Simulation summary

Compound & Space group & Case & Method & Coherence (tunnelling) conductivity normalised to total κ_L at 300 K (BTE, MLIP force constants) [%] & 4-phonon scattering normalised by total scattering for heat-transporting modes at 300 K (phonon Boltzmann equation, MLFF) [%] & κ-weighted median phonon MFP (MLIP, BTE, 300 K) [nm] & a-axis lattice thermal conductivity at 300 K (BTE, machine-learned potential) [W m⁻¹ K⁻¹] & κ_ph,b (300 K, MLIP + BTE) [W m⁻¹ K⁻¹] & c-axis lattice thermal conductivity at 300 K from the Boltzmann transport equation with a machine-learned potential [W m⁻¹ K⁻¹] & observed \\
\hline
AgSr₃LaMn₂O₉ & P321 & temperature: 300 & Boltzmann equation in PET-OMat, on a structure that the potential relaxed and DFT didn't & 42.18 & 8.8 & 5.2 & 0.94 & 0.94 & 1.77 & - \\
MgSc2O4 & Fd-3m & temperature: 300 & Boltzmann equation in PET-MAD, on a structure that the potential relaxed and DFT didn't & 3.24 & 3.0 & 101.9 & 23.09 & 23.09 & 23.09 & - \\
ZnMoN₂ & P6₃mc & temperature: 300 & Boltzmann equation in PET-MAD, on a structure that the potential relaxed and DFT didn't & 0.55 & 7.8 & 28.3 & 29.37 & 29.37 & 12.65 & - \\
ScSbO₄ & P2₁/c & temperature: 300 & Boltzmann equation in PET-MAD, on a structure that the potential relaxed and DFT didn't & 1.61 & 3.1 & 59.2 & 19.84 & 19.90 & 22.89 & - \\
ZnInAl₂As₃Se & Cm & temperature: 300 & Boltzmann equation in PET-MAD, on a structure that the potential relaxed and DFT didn't & 0.54 & 9.7 & 152.3 & 12.20 & 13.27 & 11.44 & - \\
CdZnS₂ & P3m1 & temperature: 300 & Boltzmann equation in PET-MAD, on a structure that the potential relaxed and DFT didn't & 2.56 & 20.3 & 77.4 & 6.53 & 6.53 & 5.55 & - \\
ZnVPN₄ & I2₁2₁2₁ & temperature: 300 & Boltzmann equation in PET-MAD, on a structure that the potential relaxed and DFT didn't & 1.69 & 2.4 & 120.6 & 19.03 & 15.07 & 15.46 & - \\
NaAsS2 & C2/c & temperature: 300 & Boltzmann equation in PET-MAD, on a structure that the potential relaxed and DFT didn't & 36.18 & 14.2 & 16.7 & 0.73 & 0.77 & 0.62 & - \\
ThBiH & P6̄m2 & temperature: 300 & Boltzmann equation in PET-MAD, on a structure that the potential relaxed and DFT didn't & 0.97 & 11.3 & 31.0 & 6.39 & 6.39 & 11.94 & - \\
Ca₂Pt₃O₈ & R3̄m & temperature: 300 & Boltzmann equation in PET-MAD, on a structure that the potential relaxed and DFT didn't & 1.00 & 3.0 & 101.6 & 26.73 & 26.73 & 14.25 & - \\
CsInSeBr₂O₃ & P1̄ & temperature: 300 & Boltzmann equation in PET-MAD, on a structure that the potential relaxed and DFT didn't & 31.54 & 17.7 & 6.5 & 0.33 & 0.66 & 0.33 & - \\
PbCdTe₂ & P4̄2₁m & temperature: 300 & Boltzmann equation in PET-MAD, on a structure that the potential relaxed and DFT didn't & 18.47 & 10.7 & 16.7 & 0.77 & 0.77 & 0.50 & - \\
CsRbHfTaON₃ & Pbca & temperature: 300 & Boltzmann equation in PET-MAD, on a structure that the potential relaxed and DFT didn't & 48.64 & 22.9 & 2.8 & 1.13 & 1.11 & 1.13 & - \\
HfGeO₄ & I4₁/amd & temperature: 300 & Boltzmann equation in PET-MAD, on a structure that the potential relaxed and DFT didn't & 2.29 & 3.9 & 52.6 & 12.61 & 12.61 & 16.42 & - \\
Al₂Se₃ & Imm2 & temperature: 300 & Boltzmann equation in PET-MAD, on a structure that the potential relaxed and DFT didn't & 0.66 & 10.0 & 51.7 & 15.92 & 7.97 & 7.16 & - \\
L21 Fe₂VAl & - & temperature: 300 & Boltzmann equation in PET-MAD, on a structure that the potential relaxed and DFT didn't & 0.00 & 9.0 & 54.5 & 77.75 & 77.75 & 77.75 & thermal conductivity = 26 W/(m K) (polycrystal, 300 K, less the electrons' part, laser flash and 3-omega), thermal conductivity = 27 W/(m K) (Heusler, 300 K) \\
HgCd₂ZnSe₄ & I4̄2m & temperature: 300 & Boltzmann equation in PET-MAD, on a structure that the potential relaxed and DFT didn't & 6.29 & 28.4 & 28.9 & 1.57 & 1.57 & 1.48 & - \\
EuTa₂WSe₆ & P6̄ & temperature: 300 & Boltzmann equation in PET-OMat, on a structure that the potential relaxed and DFT didn't & 0.88 & 4.2 & 53.2 & 6.90 & 6.90 & 2.44 & - \\
InGa3N4 & I-42m & temperature: 300 & Boltzmann equation in PET-MAD, on a structure that the potential relaxed and DFT didn't & 0.17 & 4.7 & 233.6 & 80.92 & 80.92 & 74.52 & In0.25Ga0.75N (alloy, P63mc): thermal conductivity = 2.8 W/(m K) (film, 608 nm, 295 K, time-domain thermoreflectance) \\
LaCuO₂ & R3̄m & temperature: 300, grain: 50 & Boltzmann equation in PET-MAD, on a structure that the potential relaxed and DFT didn't & 0.83 & 18.9 & 158.4 & 14.12 & 14.12 & 16.28 & - \\
AgCuIn2Te4 & I-4 & temperature: 300 & Boltzmann equation in PET-MAD, on a structure that the potential relaxed and DFT didn't & 2.52 & 23.5 & 97.6 & 3.25 & 3.25 & 3.16 & - \\
Be₂SeS & I4̄2d & temperature: 300 & Boltzmann equation in PET-MAD, on a structure that the potential relaxed and DFT didn't & 0.37 & 4.0 & 228.1 & 53.27 & 53.27 & 54.25 & - \\
Cu₂InGaO₄ & P3̄m1 & temperature: 300 & Boltzmann equation in PET-MAD, on a structure that the potential relaxed and DFT didn't & 2.06 & 13.5 & 68.7 & 8.59 & 8.59 & 19.23 & - \\
LiLaOTe & P4/nmm & temperature: 300 & Boltzmann equation in PET-MAD, on a structure that the potential relaxed and DFT didn't & 2.46 & 9.5 & 26.9 & 7.23 & 7.23 & 3.27 & - \\